Calculated properties

LDA predicts that Cd4SeSPo2 in Ama2 (remark: doubtful: it includes the strain energy of another functional's geometry) has a formation energy of -0.35 eV atom⁻¹.

r2SCAN gives ZrAl2SrO6 in R32 (remark: doubtful) an orientationally averaged effective hole mass (harmonic average) of 1.744 m_0.

r2SCAN predicts that SnHgCu2SSe3 in Cm has a lattice parameter along the a axis of 8.193 angstrom, a unit cell dimension b of 8.203 angstrom, a lattice parameter c of 6.981 angstrom, a calculated density of 6.231 g/cm^3 and an average nearest-neighbor distance of 2.400 angstrom.

PBEsol gives SnAu4K4Ge in C2 (lattice parameters set to K4Au4SnPb values) a density of electronic states g(E) within roughly 0.2 eV on either side of the Fermi level of 0.275 states/eV per atom.

Experimentally, CaRbH3 (Pm-3m) has a volume of 18.80 Å³/atom (diffraction). PET-OMat-S (machine-learned potential) gives cubic perovskite CaRbH3 an atomic volume of 18.7 Å³ per atom.

PBEsol predicts that AlCoIrMn in P4/nmm (uniaxial [001] strain of +2.4%) has a net spin moment of 1.05 μB per atom.

LDA predicts that ordered Ge0.5Sn0.5O2 in C2 (under an applied pressure of 7.5 GPa) has a calculated direct band gap of 1.413 eV.

PBEsol gives Al3GaP2Sb2 in Amm2 (uniaxial ε_[001] = -3%, ε⊥ = 0) an electron band mass of 0.16 m_0.

PBEsol predicts that Al3PdRh2Hf3 in P-62m (biaxially strained by -3% in the (0001) plane) has an atomic volume of 16.4 Å³ per atom.

PBEsol predicts that Ga5IrHf in P4/mmm has a density of electronic states g(E) within roughly 0.2 eV on either side of the Fermi level of 0.384 states/eV per atom, an isotropic shear modulus μ (Hill approximation) of 48.67 GPa, a Young's modulus E in the Hill approximation of 129.3 GPa, an elastic stiffness coefficient c11 of 203.0 GPa, an elastic stiffness coefficient c12 of 60.75 GPa and an elastic stiffness coefficient c13 of 101.5 GPa.

vdW-DF2 predicts that Be2CdZnSe4 in I-42m has a calculated direct band gap of 1.419 eV.

MACE-MPA-0 (machine-learned potential) gives YGaO3 in Pm-3m an atomic volume of 11.3 Å³ per atom.

PET-OMat-S (machine-learned potential) gives Cr4AgZnSe8 in F-43m a longitudinal sound speed in the polycrystalline material of 4.287 km s⁻¹, an aggregate shear-wave velocity VS of 2.129 km s⁻¹ and a θD from the mean sound velocity of 255.7 K.

HISS predicts that PdNiCo2 in P4/nmm has a density of electronic states g(E) within roughly 0.2 eV on either side of the Fermi level of 0.295 states/eV per atom, an electron spin polarization in an energy window around EF of -32.85 % and a highest spin moment of any atom of 2.318 μB.

Experimentally, In2Ba2O5 (Ima2) has a volume of 16.97 Å³/atom (diffraction). PBEsol gives In2Ba2O5 in Ima2 an atomic volume of 16.8 Å³ per atom.

SevenNet-0+D3(BJ) (machine-learned potential) predicts that MgZn2S3 in C2221 has a formation energy of -1.07 eV atom⁻¹.

GFN1-xTB (tight binding) predicts that Pb4SnSe5 in R-3m (uniaxial [1-100] strain of -2.4%) has an E(ε) − E(0) of 2.619 meV per atom and a uniaxial stress σ (positive in tension) of -1.306 GPa.

r2SCAN gives HfAg3NaS4 in P-42m an atomic volume of 24.9 Å³ per atom.

LDA gives V2Al in Cmcm a formation energy of -0.14 eV atom⁻¹.

HSE06 predicts that Pt2HfSSe5 in P3m1 (remark: doubtful: it includes the strain energy of another functional's geometry) has a formation energy of -0.82 eV atom⁻¹.

r2SCAN predicts that MnCu2SiSSe3 in Cm (lattice parameters set to Cu2CdSiSSe3 values) has a calculated energy band gap of 1.05 eV.

When unstrained ZnCu2SiTe4 (tetragonal, I-42m) is measured, the band gap is 1.47 eV. HSE06 gives stannite-type ZnCu2SiTe4 (biaxially strained by -1.5% in the (110) plane) a calculated direct band gap of 1.110 eV.

r2SCAN predicts that PtCo3Pd3Mn in P4mm (lattice parameters set to MnFe3Co3Pt values) has a density of electronic states g(E) within roughly 0.2 eV on either side of the Fermi level of 0.637 states/eV per atom, an electron spin polarization in an energy window around EF of -55.90 % and a highest spin moment of any atom of 3.708 μB.

PET-OMat-S (machine-learned potential) gives RhFeSrAs2 in F222 (I-4m2-ordered) an atomic volume of 19.5 Å³ per atom.